Calculated properties

Calculations on TiTaNbRh (F-43m) with rSCAN yield a density of electronic states g(E) within roughly 0.2 eV on either side of the Fermi level of 0.922 states/eV per atom. With r²SCAN+rVV10, we obtain for hexagonal iron germanide a density of electronic states g(E) within roughly 0.2 eV on either side of the Fermi level of 0.529 states/eV per atom, a spin polarisation near the Fermi level of 1.48 % and a largest on-site spin moment of 2.340 μB. Measurements on it find an ordered moment of 1.5 μB (B35-type hexagonal kagome (CoSn type), single crystal, for Fe, neutron scattering). Calculations on VHf2NbC4 (Cmmm, no. 65) (fixed VTa2NbC4 cell) with HSE12s yield a density of electronic states g(E) within roughly 0.2 eV on either side of the Fermi level of 0.289 states/eV per atom. With HSE06, we obtain for PtCu2Al4 (Cmmm, no. 65) a density of electronic states g(E) within roughly 0.2 eV on either side of the Fermi level of 0.150 states/eV per atom. With vdW-DF-C09, we obtain for PtAu2 (P-3m1) a density of electronic states g(E) within roughly 0.2 eV on either side of the Fermi level of 0.405 states/eV per atom and a mean Fermi velocity ⟨vF⟩ of 8.346 10⁵ m/s. With r2SCAN, we obtain for L12-ordered Au3Cu (under +1.2% shear between [110] and [001]) (remark: doubtful: the k-mesh, or the interpolation on it, may be too coarse) a density of electronic states g(E) within roughly 0.2 eV on either side of the Fermi level of 0.314 states/eV per atom and a mean Fermi velocity ⟨vF⟩ of 9.049 10⁵ m/s. Calculations on Cu7Al (P-6m2, no. 187) with PBEsol (remark: doubtful) yield a density of electronic states g(E) within roughly 0.2 eV on either side of the Fermi level of 0.242 states/eV per atom. Calculations on Hf2Zr2CN (Cmmm) with OFR2 yield a density of electronic states g(E) within roughly 0.2 eV on either side of the Fermi level of 0.514 states/eV per atom. Calculations on B3N2Sb (P3m1, no. 156) with rev-vdW-DF2 yield a density of electronic states g(E) within roughly 0.2 eV on either side of the Fermi level of 0.164 states/eV per atom. Calculations on ZrMo2SiC4 (P3m1, no. 156) (under biaxial strain of +0.5% in the (10-10) plane) with PBEsol yield a density of electronic states g(E) within roughly 0.2 eV on either side of the Fermi level of 0.336 states/eV per atom, a ΔE vs. the undeformed cell of 0.501 meV atom⁻¹ and an average in-plane stress (tensile positive) of 1.379 GPa. With HSE06+D3(BJ), we obtain for VMoS4 (Amm2, no. 38) (fixed WMoS4 cell) a density of electronic states g(E) within roughly 0.2 eV on either side of the Fermi level of 0.300 states/eV per atom. With r2SCAN, we obtain for Sn3Ge4C (P3m1, no. 156) ([0001] axis strained uniaxially by +2%) (remark: doubtful) a density of electronic states g(E) within roughly 0.2 eV on either side of the Fermi level of 0.113 states/eV per atom.